DFT-r2SCAN gives CaBaGeS4 in P21/m, no. 11 (uniaxial [100] strain of -2%) a V/N of 25.4 Å³/atom.

DFT-r2SCAN predicts that HfLa2MgO6 in R-3, no. 148 (same cell size and shape as MgLa2GeO6) has a conduction-band effective mass of 1.92 m0.

CHGNet 0.3.0+D3(BJ) (machine-learned potential) gives C6H5I2N in P212121, no. 19 (under biaxial strain of +2% in the (010) plane) (remark: doubtful: it relaxed to a cell whose proportions differ from the given one's by over 8%) a V/N of 14.4 Å³/atom. When unstrained C6H5I2N (P212121) is measured, the volume is 14.58 Å³/atom (200 K, diffraction).

DFT-PBEsol gives Ir3Se2Te4 in C2/m (-0.75% uniaxial strain along [100]) a V/N of 22.0 Å³/atom.

evGW0@r²SCAN gives Al5N3O3 in Pmm2, no. 25 a calculated minimum direct energy gap of 6.380 eV.

DFT (LDA) gives Ir10VNb in C2/m, no. 12 (same cell size and shape as ZrNbIr10) a density of states within about 0.4 eV of the Fermi energy of 0.783 states/eV per atom.

DFT-PBEsol predicts that ZrO2 in Pnma, no. 62 has a calculated minimum direct energy gap of 4.274 eV. In the lab, ZrO2 (monoclinic, P21/c) shows a smallest direct gap of 5.3 eV (electron energy loss spectroscopy).

SevenNet-l3i5+D3(BJ) (machine-learned potential) predicts that Ga3AlN3P in R3m (-0.5% biaxial strain in the (0001) plane) has a V/N of 12.8 Å³/atom.

revTPSS gives Al2TeS in P4/mmm, no. 123 a density of states within about 0.2 eV of the Fermi energy of 0.347 states/eV per atom and an avg. Fermi velocity vF of 8.474 10⁵ m/s.

HSEsol gives ZnCdSr2O2Te2 in P3m1, no. 156 a single-crystal elastic constant C13 of 30.69 GPa, a single-crystal elastic constant C33 of 72.59 GPa, a single-crystal elastic constant C44 of 23.79 GPa, a Poisson's ratio νH in the Hill approximation of 0.291, a longitudinal wave speed cL in a polycrystal of 3.915 km/s and a vt (polycrystal) of 2.126 km/s.

DFT-r2SCAN gives CdZn2HgSe3Te in Cm (Cm order with 50% unlike pairs) a V/N of 27.3 Å³/atom.

TM predicts that PbAuPdZr in F-43m, no. 216 has a V/N of 19.4 Å³/atom.

DFT-PBEsol predicts that CsTaAs2O8 in C2/m (+1% biaxial strain in the (010) plane, other dimensions held) (remark: doubtful) has an orientationally averaged effective hole mass (harmonic average) of 3.873 m0.

MS1 predicts that CsCl-type PdMn (under biaxial strain of -3% in the (111) plane) (remark: not the ground state) has a calculated E_gap of 0.00 eV. As measured, unstrained PdMn (P4/mmm) has a band gap of 0 eV (metallic, no gap).

DFT-r2SCAN gives Hf4MnFe3 in P4/mmm (at 8 GPa) a net magnetization of 0.03 μB per atom.

EAM (force field) gives Pd5Cu3 in C2/m a ΔE relative to P4/mmm of 71.06 meV/atom.

DFT-HSE06 gives Cd4MgS3Te2 in R3m, no. 160 (+3% [0001] uniaxial strain, lateral dimensions fixed) a calculated E_gap of 0.85 eV.

DFT (LDA) gives YCa2O3 in P-3m1, no. 164 a density of states within about 0.2 eV of the Fermi energy of 0.175 states/eV per atom.

DFT-PBEsol gives ScGe3S6H3 in R3m, no. 160 an enthalpy of formation of -0.23 eV/atom.

r²SCAN+D3(BJ) predicts that C6H4ClN3 in P-1, no. 2 (P = 1.5 GPa) has a V/N of 9.6 Å³/atom. Measurements on C6H4ClN3 (P-1) at ambient pressure find a volume of 10.63 Å³/atom (100 K, diffraction).

DFT-r2SCAN predicts that Mg5Sn3 in P4/mmm has a V/N of 23.4 Å³/atom.

DFT-HSE06 gives GaCoRuTa in F-43m, no. 216 a net magnetization of 0.25 μB per atom.

DFT-PBEsol predicts that Pt6CrY in P4/mmm, no. 123 (remark: without LO-TO splitting) has a highest optical phonon frequency at Γ of 226 cm^-1.

AM05 predicts that NiRh5 in Cmmm, no. 65 (same cell size and shape as Rh5Pt) has a net magnetization of 0.20 μB per atom.